DFT results

| compound | symmetry | system | functional | V/N [Å³ per atom] | observed |
|---|---|---|---|---|---|
| FeNi3B2 | Fmm2 | -0.75% biaxial strain in the (100) plane | DFT-PBE | 8.8 | - |
| LuYAl2O6 | P-3m1 | - | DFT-r2SCAN | 11.4 | - |
| BAl3Sb4 | Pmm2 | - | DFT-PBEsol | 25.2 | - |
| MgAg2Sc | Fm-3m | - | DFT-PBE | 19.3 | - |
| Au$_{2}$Se$_{3}$ (auric selenide) | Fdd2, No. 43 | - | DFT-PBE | 24.5 | - |
| ordered WS$_{1.5}$Se$_{0.5}$ | Cm, No. 8 | - | PBE+D3(BJ) | 18.0 | - |
| ordered Sb$_{0.5}$P$_{1.5}$Ga | Imm2, No. 44 | pressurized to 8 GPa | DFT-PBEsol | 16.9 | - |
| Hf3Ti3C4 | P3m1 | at 16 GPa | PET-OMAD-S (machine-learned potential) | 12.4 | - |
| 4H-GeC | P63mc | - | MACE-MPA-0 (machine-learned potential) | 12.4 | - |
| Lu$_{2}$IrCoC$_{2}$ | Pmmm, No. 47 | - | DFT-PBE | 15.0 | - |
| Zr$_{2}$Ti$_{2}$CN$_{3}$ | R3m, No. 160 | - | PET-OMAD-S (machine-learned potential) | 10.7 | - |
| CoNiIn$_{2}$ | P4/mmm, No. 123 | - | DFT-PBEsol | 14.8 | - |
| Ti$_{3}$ScN | Pm$\bar{3}$m, No. 221 | pressurized to 1.5 GPa | DFT-PBEsol | 14.7 | - |
| Pb$_{2}$ZrSnS$_{6}$ | Cm, No. 8 | - | DFT-PBEsol | 26.6 | - |
| Cu$_{2}$InAlO$_{4}$ | R$\bar{3}$m, No. 166 | +2% uniaxial deformation along [0001] | DFT-PBEsol | 11.8 | - |
| ordered Mg$_{0.5}$Zn$_{0.5}$O | P3m1, No. 156 | (0001)-plane biaxial strain: +0.5% | DFT-PBEsol | 11.9 | - |
| CuSn4 | Ccce | +1.5% biaxial strain in the (010) plane | DFT-r2SCAN | 24.5 | - |
| In$_{3}$AlP$_{3}$As | P3m1, No. 156 | +1.5% uniaxial deformation along [0001] | DFT-r2SCAN | 25.2 | - |
| In2GaN3 | Cm | +2.4% uniaxial strain along [001] | DFT-PBE | 14.7 | - |
| TlGa$_{2}$P$_{3}$ | I$\bar{4}$m2, No. 119 | - | PET-OMat-S (machine-learned potential) | 23.2 | - |
| ordered SnS$_{0.5}$Se$_{0.5}$ | P2$_{1}$/c, No. 14 | - | DFT-PBEsol | 24.6 | - |
| zinc-blende aluminium arsenide | - | +2.4% uniaxial deformation along [001] | DFT (LDA) | 22.6 | unstrained AlAs (F-43m): volume = 22.67 Å³/atom (diffraction) |
| In4GaAs2Sb3 | Cm | - | DFT-PBEsol | 30.8 | - |
| MgLiSn | F-43m | +2% uniaxial strain along [111] | PET-OMAD-S (machine-learned potential) | 21.6 | - |